With HSE06, we obtain for Ba2NaAuO4 in P4/mmm a formation enthalpy of -1.76 eV/atom.

With HSE06, we obtain for Ru5IrNi3 in P31m a formation enthalpy of 0.22 eV/atom.

With RPA@PBEsol, we obtain for cubic FeRuScTi in F-43m, cubic (remark: doubtful: it includes the strain energy of another functional's geometry) a formation enthalpy of -0.37 eV/atom.

With PET-OMAD-S (machine-learned potential), we obtain for CsBeBr3 in Cmc21 a formation enthalpy of -1.50 eV/atom.

Calculations on monoclinic Mo3Ta in P2/m, monoclinic with LDA yield a formation enthalpy of -0.11 eV/atom.

With HSE06, we obtain for In2Ga2NSb3 in Pmm2 a formation enthalpy of 0.04 eV/atom.

With rev-vdW-DF2, we obtain for monoclinic HfLu2N2O4Zr in C2, monoclinic (remark: doubtful: it includes the strain energy of another functional's geometry) a formation enthalpy of -2.95 eV/atom.

With PBEsol, we obtain for MgV2O6 in C2/m a formation enthalpy of -2.53 eV/atom. Experimentally, it has a formation enthalpy of -2202 kJ/mol, or -2.536 eV/atom (298 K).

Calculations on orthorhombic AlCuSn in Ima2, orthorhombic with HSE06 yield a formation enthalpy of 0.01 eV/atom.

Calculations on tetragonal Mo7Nb in P4/mmm, tetragonal with HSE06 yield a formation enthalpy of -0.05 eV/atom.

With optPBE-vdW, we obtain for trigonal S3Se3Sn2Ti in P3m1, trigonal a formation enthalpy of -0.68 eV/atom.

Calculations on trigonal NiV2 in P-3m1, trigonal with PET-OMat-S (machine-learned potential) yield a formation enthalpy of -0.03 eV/atom.

With HSE06, we obtain for tetragonal Hg2NiRh in P4/mmm, tetragonal a formation enthalpy of 0.06 eV/atom.

With SOGGA, we obtain for tetragonal RuTi in P4/mmm, tetragonal a formation enthalpy of -0.74 eV/atom. In experiments on RuTi (Pm-3m), the formation enthalpy is -154 kJ/mol (by calorimetry).

With HSE06, we obtain for tetragonal zircon BiVO4 in I41/amd a formation enthalpy of -2.02 eV/atom.

Calculations on tetragonal lithium aluminum telluride in I4/mcm, tetragonal with SG4 yield a formation enthalpy of -0.55 eV/atom.

Calculations on monoclinic Ag2Cs2HfS2Se2 in C2, monoclinic with HSE06 yield a formation enthalpy of -1.16 eV/atom.

With r2SCAN, we obtain for orthorhombic CdHg4STe4 in Imm2, orthorhombic a formation enthalpy of -0.28 eV/atom.

Calculations on rhombohedral AuK5P2 in R-3m, rhombohedral with LDA (remark: doubtful: it includes the strain energy of another functional's geometry) yield a formation enthalpy of -0.44 eV/atom.

With PBEsol, we obtain for rhombohedral ordered In1.5Ga0.5Se3 in R3, rhombohedral a formation enthalpy of -0.45 eV/atom.

With r2SCAN+D3(BJ)-ATM, we obtain for tetragonal AsPd5Sn in P4/mmm, tetragonal a formation enthalpy of -0.50 eV/atom.

With RPA@r2SCAN, we obtain for rhombohedral magnesium cyanamide in R-3m, rhombohedral a formation enthalpy of -0.67 eV/atom. Experiment gives it a formation enthalpy of -61 kcal/mol (298 K).

Calculations on TaNb2S6H3 in Cm with rVV10 yield a formation enthalpy of -0.94 eV/atom.

With LDA, we obtain for Y2PtCuAl4 in Amm2 (remark: doubtful: it includes the strain energy of another functional's geometry) a formation enthalpy of -0.74 eV/atom.

Calculations on BePbPAs in I212121 with r2SCAN yield a formation enthalpy of -0.11 eV/atom.

Calculations on trigonal CdPb2Se2Te in P-3m1, trigonal with r2SCAN-L yield a formation enthalpy of -0.58 eV/atom.

Calculations on InGa6N5As2 in R3m with PET-MAD-S 1.6 (machine-learned potential) yield a formation enthalpy of -0.33 eV/atom.

Calculations on monoclinic Au3Bi2SbSn6 in C2/m, monoclinic with r2SCAN yield a formation enthalpy of 0.00 eV/atom.

With PBEsol, we obtain for tetragonal Cd4Co in I4/m, tetragonal a formation enthalpy of 0.15 eV/atom.

With PET-OMat-S (machine-learned potential), we obtain for rhombohedral ordered MgS0.2Se0.8 in R3m, rhombohedral a formation enthalpy of -1.28 eV/atom.

Calculations on In2Al2N3P in Cm with LDA (remark: doubtful: it includes the strain energy of another functional's geometry) yield a formation enthalpy of -0.62 eV/atom.

Calculations on monoclinic Ca2InO6Sb in C2/m, monoclinic with PBEsol yield a formation enthalpy of -2.23 eV/atom.